Calculated properties

crystal & space group & case & functional & remark & result & observed \\
\hline
Pb5C4Ge & Imm2 & - & PET-MAD-S 1.6 (machine-learned potential) & - & cell volume per atom 21.1 A^3/atom & - \\
Hf2S3Se & - & sheet, +0.75% uniaxial strain in its plane, at right angles to a shortest lattice vector & HSE06@PBE & - & conduction band minimum below the vacuum level 4.71 eV & - \\
trigonal ordered CuIn$_{0.25}$Ga$_{0.75}$O$_{2}$ & P$\bar{3}$m1 & - & r2SCAN & doubtful: it includes the strain energy of another functional's geometry & ΔE$_{f}$ -1.41 eV/atom & - \\
tetragonal K$_{2}$SnBrClI$_{4}$ & I4mm & - & PET-MAD-S 1.6 (machine-learned potential) & - & cell volume per atom 38.3 A^3/atom & - \\
hexagonal AuCoAs & P$\bar{6}$2m & at 7.5 GPa & r2SCAN & - & theoretical VBM–CBM gap 0.00 eV & - \\
orthorhombic W$_{2}$MoSi$_{6}$ & C222 & +2.25% shear strain between [100] and [001] & PBE & - & energy relative to the unstrained structure 3.013 meV atom⁻¹; shear stress σ$_{s}$ 3.157 GPa & - \\
tetragonal BaMnPBi & I4/mmm & -1.5% uniaxial strain along [001] & MACE-MPA-0 (machine-learned potential) & not the ground state & cell volume per atom 26.8 A^3/atom & - \\
tetragonal TaSbSe$_{5}$ & I4mm & - & PBEsol & - & density of states N(E) averaged over approximately E$_{F}$ ± 0.2 eV 0.434 states/eV per atom & - \\
rhombohedral Bi$_{2}$TeI & R$\bar{3}$m & -1.5% biaxial strain in the (0001) plane & PBE+D3(BJ) & - & cell parameter a 4.329 Å; unit-cell edge length c 53.52 Å; theoretical density 7.712 g cm⁻³; mean distance to the closest neighbouring atom 3.095 Å; shortest I–neighbor distance in the first coordination shell 3.270 Å; longest I–X distance (X = first-shell neighbor) 3.270 Å & unstrained Bi2TeI (R-3m): a = 4.38 Å (XRD) \\
tetragonal KNa$_{2}$AsO$_{4}$ & I$\bar{4}$2m & - & PBE+D3(BJ) & - & effective mass of electrons 0.46 m0 & - \\
MoW$_{2}$Te$_{6}$ & - & ultrathin sheet & PBEsol & - & theoretical minimum vertical band gap 1.182 eV & - \\
A15 V3Ge & Pm-3n & - & MS2 & - & cell volume per atom 13.2 A^3/atom & volume 13.48 Å³/atom (diffraction) \\